| formula | space group | case | observed | functional | remark | result |
|---|---|---|---|---|---|---|
| Sb2S3 | R-3m | sheet, 1 layer | - | HSE06@PBE | - | electron affinity 4.85 eV |
| MoSTe | P6<sub>3</sub>mc | - | - | PBE+D3(BJ) | - | volume 20.3 Å³ per atom |
| Li<sub>3</sub>Ag | Fm-3m | neutral Li-on-Ag antisite defect, 32-site supercell, μ_Li at the Li-rich limit | - | SevenNet-l3i5 (machine-learned potential) | - | formation energy 0.19 eV |
| InAlSb2 | P-4m2 | Sn substituting for Sb, 1 in 16 | - | PBEsol | doubtful | substitution energy 0.72 eV |
| BaNi2As2 | C2/m | (001) surface, 7.8 Å film | - | PBE | doubtful: it includes the strain energy of another functional's geometry | surface energy 0.54 J/m² |
| KNaH<sub>2</sub> | P4/mmm | (110) surface, 10.3-Å-thick slab | - | PBEsol | doubtful: it includes the strain energy of another functional's geometry | surface energy 0.10 J/m² |
| L12 TaIr3 | Pm-3m | - | volume 14.70 Å³/atom (diffraction) | PBE | - | volume 15.1 Å³ per atom |
| ScAlN2 | P3m1 | (11-20) surface, 5.0 Å film | - | LDA | - | ionization energy 4.52 eV |
| Ga<sub>2</sub>NAs | P3m1 | - | - | r2SCAN | - | density of states within about 0.4 eV of the Fermi level 0.084 states/eV per atom |
| GeSc<sub>2</sub>Te<sub>4</sub> | I-4m2 | neutral Ge-on-Sc antisite defect (site 2 of 2), 35-atom simulation cell, with respect to the elemental phases | - | r2SCAN | - | formation energy 3.93 eV |
| La<sub>5</sub>YO<sub>9</sub> | Cm | - | - | PBEsol | - | calculated widest gap near the Fermi level 3.821 eV; calculated gap between filled and empty levels 3.821 eV |
| titanium(IV) oxide | P3<sub>2</sub>21 | (10-11) surface, 7.8-Å-thick slab | bulk TiO2 (phase not stated): band gap 3.1 eV (298 K) | PBE | - | calculated band gap 3.47 eV |
| TiVO<sub>4</sub> | I-4m2 | - | - | SevenNet-l3i5 (machine-learned potential) | without LO-TO splitting | highest zone-center phonon 489 cm⁻¹ |
| MoReS<sub>4</sub> | Cm | free-standing 2D crystal, 2 layers thick | - | LDA | - | work function 4.55 eV |
| ZrTi<sub>4</sub>N<sub>5</sub> | Immm | Bi substituting for Ti (site 1 of 2), 25% Bi substitution | - | LDA | - | density of states within about 0.4 eV of the Fermi level 0.389 states/eV per atom |
| HfZrNbN<sub>3</sub> | I4mm | neutral Nb vacancy, 30-atom simulation cell, with respect to the elemental phases | - | PET-OMAD-S (machine-learned potential) | - | formation energy 0.50 eV |
| sellaite (magnesium difluoride) | - | neutral Mg vacancy, 24-site supercell, μ_Mg at the Mg-rich limit | - | PBE | - | formation energy 12.62 eV |
| YRu2Si2 | I4/mmm | (100) surface, 8.3 Å film | - | r²SCAN+rVV10 | doubtful: it includes the strain energy of another functional's geometry | surface energy 2.64 J/m² |
| Zn<sub>4</sub>CdSSe<sub>2</sub>Te<sub>2</sub> | Cm | - | - | PBE | - | electron effective mass 0.08 electron masses |
| TiMnZnPb | Pmm2 | - | - | PET-OMat-S (machine-learned potential) | - | formation energy 0.16 eV per atom |
| rhombohedral BiAlO3 | R3c | - | - | SevenNet-l3i5 (machine-learned potential) | - | formation energy -2.09 eV per atom |
| Ga<sub>3</sub>Se<sub>2</sub>S | Cm | neutral Se vacancy (site 3 of 4), 36-site supercell | - | HSE06@PBE | - | calculated widest gap near the Fermi level 0.955 eV; calculated gap between filled and empty levels 0.955 eV |
| GaAlNP | P3m1 | neutral Al-on-Ga antisite defect, 36-atom simulation cell, with respect to the elemental phases | - | PBE | - | formation energy -1.22 eV |
| HfSnO4 | Cmmm | (010) surface, 3.4 Å film | - | PBE | - | work function 5.91 eV |